DFT results

1. AsAlO3 [R3m]: DFT-PBE average volume per atom 12 Å³/atom
2. orthorhombic KScTi₂O₆ [Amm2]: DFT (r2SCAN) average volume per atom 12 Å³/atom
3. tetragonal CoPt₂Si₆ [I4/mmm]: DFT-PBEsol average volume per atom 15 Å³/atom
4. galena (lead sulphide) [Fm3̄m]: DFT (r2SCAN) average volume per atom 26 Å³/atom [expt.: volume = 26.06 Å³/atom (250 K, diffraction)]
5. Sn3Sb2 [Pn-3m]: MACE-MPA-0 (machine-learned potential) average volume per atom 37 Å³/atom
6. rhombohedral ZrWN₂ [R3̄m]: DFT-PBE average volume per atom 11 Å³/atom
7. rhombohedral FeIr₃Sn₄ [R3]: MACE-MPA-0 (machine-learned potential) (remark: not the ground state) average volume per atom 17 Å³/atom
8. rhombohedral BiIn₂GaO₆ [R3]: DFT-PBE average volume per atom 13 Å³/atom
9. trigonal SnSSe [P3m1], under biaxial strain of +2.4% in the (0001) plane: CHGNet 0.3.0+D3(BJ) (machine-learned potential) average volume per atom 24 Å³/atom
10. Au2Bi2SnSb [Pmm2]: DFT (r2SCAN) average volume per atom 27 Å³/atom
11. cubic K₃TeF [Pm3̄m], under biaxial strain of -1.2% in the (001) plane: PET-OMat-S (machine-learned potential) average volume per atom 30 Å³/atom
12. rhombohedral B₄NPSb₂ [R3m]: PET-MAD-S 1.6 (machine-learned potential) average volume per atom 14 Å³/atom
13. monoclinic Al₂PAs [Pm], ε_[010] = +1.6%, uniaxial: DFT-PBE average volume per atom 22 Å³/atom
14. ZrMoN2 [P-6m2]: DFT-PBE average volume per atom 11 Å³/atom
15. tetragonal niobium monoarsenide [I4₁md]: PET-OMAD-S (machine-learned potential) average volume per atom 17 Å³/atom [expt.: volume = 17.39 Å³/atom (diffraction)]
16. trigonal YInGa₂O₆ [P3̄m1]: DFT-PBE average volume per atom 12 Å³/atom